When HgSiSF6 (P-1) is calculated with hybrid DFT (HSE06), the computed direct band gap is 1.92 eV and the computed band gap with SOC is 1.91 eV. We ran r2SCAN+rVV10 on monoclinic RhMnBiSe4 (P2_1/c) and found that its magnetization M is 0.00 μB/atom. When Cu5AlO3S (Pca21) is calculated with r2SCAN+rVV10, the atomic volume is 11.6 Å^3/atom. As measured, VO2 (monoclinic M1, P21/c) has a bulk modulus of 213 GPa (300 K, high-pressure powder XRD). We ran r2SCAN+U on orthorhombic vanadium dioxide (VO2) (Pca2_1) and found that its compression modulus is 233 GPa.